Crystal	Space group	System	experiment	Method	Remark	Result
YTiO3	P3m1	at 10 GPa	YTiO3 (Pnma) at ambient pressure: ordered moment 0.77 μB (powder, for Ti, low temperature, neutron diffraction)	DFT-PBE	-	electronic DOS in a window of about ±0.2 eV centered on the Fermi energy 0.383 states/eV per atom; spin polarization around the Fermi energy 95.35 %; max. atomic spin moment ms 0.863 μB
Ga2PAs	Pmc2_1	+1.2% uniaxial strain along [010]	GaP0.5As0.5 (alloy, F-43m): smallest direct gap 2.04 eV (polycrystal, 1e+17 carriers per cm³, 300 K, electroreflectance)	HSE06@PBE	-	calculated lowest direct band-gap energy E_dir 1.502 eV
thortveitite-type V2Cd2O7	-	-3.6% biaxial strain in the (001) plane, other dimensions held	-	DFT-r2SCAN	-	mean nearest-neighbour distance 1.786 Å; minimum first-shell distance around O 1.687 Å; maximum first-shell O–neighbour separation r_max 1.749 Å
RuBiO3	R3c	-1.5% biaxial strain in the (0001) plane	-	MACE-MPA-0 (machine-learned potential)	doubtful: it relaxed to a cell whose proportions differ from the given one's by over 8%	strain energy Es 3.931 meV/atom; avg. in-plane stress (+ = tension) -3.190 GPa
SiO2	I4_1/amd	-	SiO2 (P42/mnm): highest zone-centre phonon 966.2 cm⁻¹ (Raman)	RPBE	without LO-TO splitting	maximum zone-center phonon frequency (no LO-TO splitting) 897 cm⁻¹
beta-InSe	P6_3/mmc	+1.5% biaxial strain in the (0001) plane	-	PBE+D3(BJ)	-	V/N 30.0 Å³ per atom
SnSSe	P6_3mc	+1.5% biaxial strain in the (0001) plane	-	PBE+D3	-	strain energy Es 4.277 meV/atom; avg. in-plane stress (+ = tension) 1.768 GPa
m-HfO2	-	-	density 10.108 g/cm³ (monoclinic, baddeleyite type, 298 K, X-ray density), a = 5.116, b = 5.172, c = 5.295 Å (on the paper's own axes)	DFT-PBE	-	D_calc 9.863 g/cm³; a-axis length 5.164 Å; cell parameter along the b axis 5.208 Å; unit-cell parameter c 5.347 Å; cell angle beta (conventional cell) 99.65 deg; ⟨dNN⟩ (Hf site, 7-fold coordination) 2.162 Å
SnO	-	2D slab, +1.6% biaxial strain in its plane	-	PBE+D3	-	conduction band minimum below the vacuum level 2.86 eV
Cs2RuCl6	Fm-3m	+1.5% uniaxial strain along [001]	-	DFT-PBEsol	-	max. atomic spin moment ms 1.373 μB; strain energy Es 0.130 meV/atom; longitudinal stress in uniaxial tension (+) or compression (−) 0.205 GPa
ZnCdMg2O4	Pm	-	-	PBE0@PBE	-	calculated lowest direct band-gap energy E_dir 3.509 eV
CdFe6Ge6	Cmcm	-	-	DFT-PBE	-	V/N 14.1 Å³ per atom
Al10CuW	R-3	-	-	PET-OMat-S (machine-learned potential)	-	bulk modulus 103 GPa
B5N2As3	Imm2	at 16 GPa	-	DFT-PBE	-	calculated band gap 0.00 eV
PdCoPt	I4mm	-	-	EAM (force field)	-	lowest zone-center optical phonon frequency (negative if imaginary) 108.5 cm⁻¹
Re2Hf	P6_3/mmc	+1.5% biaxial strain in the (0001) plane, other dimensions held	-	DFT-PBEsol	-	electronic DOS in a window of about ±0.4 eV centered on the Fermi energy 0.878 states/eV per atom; strain energy Es 14.45 meV/atom; avg. in-plane stress (+ = tension) 8.825 GPa
W2Se3Te	P-6m2	P3m1 order with 15% unlike pairs	-	PBE+D3(BJ)	-	reciprocal of the direction-averaged inverse hole effective mass 1.013 m0; E − E(P3m1 order, 6% unlike pairs) 1.054 meV/atom
WZrLi2O6	P4/m	-	-	DFT-HSE06	-	calculated lowest direct band-gap energy E_dir 3.586 eV
beta-BiI	-	-	-	r²SCAN+D3(BJ)	-	closest interatomic contact involving bismuth 3.029 Å
Sn2Ge3Si3	Cm	-	-	vdW-DF2	-	V/N 28.1 Å³ per atom
ferroelectric orthorhombic ZrO2	-	+3% uniaxial strain along [010]	unstrained ZrO2 (Pca21): volume 11.28 Å³/atom (diffraction)	DFT-PBE	-	V/N 11.8 Å³ per atom
ZnCd2I6	P-3m1	-	-	PBE+D3(BJ)	-	D_calc 5.670 g/cm³; mean nearest-neighbour distance 2.950 Å; a-axis length 4.168 Å; unit-cell parameter c 20.47 Å; ⟨dNN⟩ (I site, 3-fold coordination) 2.950 Å
ZrTiBa2O6	P4/mmm	-	-	PBEsol+U	-	V/N 13.6 Å³ per atom
Hg5S2Se2Te	R3m	-	-	DFT-PBE	-	D_calc 7.382 g/cm³; mean nearest-neighbour distance 2.660 Å; a-axis length 4.408 Å; unit-cell parameter c 54.25 Å; ⟨dNN⟩ (Hg site, 4-fold coordination) 2.707 Å
ZnCdS2	P-4m2	+0.5% biaxial strain in the (110) plane	-	PBE+D3	-	calculated lowest direct band-gap energy E_dir 1.434 eV
InSbNi2O6	R3	+1% biaxial strain in the (0001) plane	unstrained InSbNi2O6 (trigonal corundum-related Ni3TeO6 type, R3): ordered moment 1.89 μB (for Ni, 1.7 K, neutron powder diffraction)	DFT-PBEsol	-	max. atomic spin moment ms 1.393 μB; strain energy Es 1.905 meV/atom; avg. in-plane stress (+ = tension) 2.800 GPa
wurtzite AlN	P6_3mc	-1.2% uniaxial strain along [0001]	unstrained AlN (P63mc): static permittivity 9	DFT-PBEsol	-	ε(0) 8.6
FeZr6Te2	P-62m	+3% uniaxial strain along [1-100], other dimensions held	-	DFT-PBEsol	-	electronic DOS in a window of about ±0.2 eV centered on the Fermi energy 0.791 states/eV per atom; strain energy Es 11.25 meV/atom
hexagonal FeSe	-	-	-	DFT-HSE06	-	max. atomic spin moment ms 3.400 μB
CdCl2	Pnnm	-	-	PW91	-	ε(0) 12.9
CuCaOS	Pmmm	-	-	DFT (LDA)	-	lowest zone-center optical phonon frequency (negative if imaginary) -162.8 cm⁻¹
Ti2La2O7	Cmc2_1	+1% biaxial strain in the (001) plane	unstrained Ti2La2O7 (P21): volume 12.65 Å³/atom (diffraction)	PET-MAD-S 1.6 (machine-learned potential)	-	V/N 12.8 Å³ per atom